Simulation summary

Formula & Symmetry & System & Theory & Remark & Result & measured \\
\hline
ScZrCoZn & P4mm & +1.5% shear strain between [001] and [100] & DFT-LDA & - & density of states within about 0.2 eV of the Fermi level 0.987 states/eV per atom; mean Fermi velocity 2.558 10⁵ m/s; largest spin moment on one atom 0.000 μB & - \\
Ti2TaAl3 & Cmmm & - & PET-MAD-S 1.6 (machine-learned potential) & without LO-TO splitting & top optical phonon 319 cm⁻¹ & - \\
L21 NbRu2Al & - & - & r²SCAN-L & - & volume 14.7 Å³ per atom & volume 14.43 Å³/atom (diffraction) \\
BeMg3SeTe3 & P3m1 & - & GGA-PBEsol & without LO-TO splitting & top optical phonon 455 cm⁻¹ & - \\
orthorhombic Al1 In5 Sb6 & Pmm2, #25 & - & PET-OMAD-S (machine-learned potential) & - & energy of formation -0.08 eV per atom & - \\
trigonal ordered Mg0.25Hg0.125Zn0.625S & P3m1, #156 & - & PBEsol+D3(BJ) & - & volume 20.5 Å³ per atom & - \\
tetragonal Ni4 Pt1 & I4/m, #87 & -4.5% uniaxial strain parallel to [110] & WC & - & net moment 0.57 μB per atom & - \\
Fe2Ni3Ag & P4/mmm & - & GGA-PBEsol & - & volume 11.7 Å³ per atom & - \\